Computed values

Formula	Space group	Case	Functional	Result	measured
tetragonal LaC2	I4/mmm	-	SCAN	computed VBM–CBM gap 0.00 eV	band gap = 0 eV (a metal, no gap)
elemental antimony	Pm-3m, #221	external pressure of 1 GPa	PBE	lattice parameter along the a axis 3.089 Å; crystallographic density D_x 6.857 g/cm^3; mean NN distance 3.089 Å; shortest Sb–neighbor distance in the first coordination shell 3.089 Å; longest Sb bond length in the first coordination shell 3.089 Å; volume change -1.688 %	Sb (Pm-3m) at ambient pressure: a = 3.16 Å (diffraction); Sb (alpha (grey), rhombohedral, R-3m) at ambient pressure: density = 6.68 g/cm³ (298 K)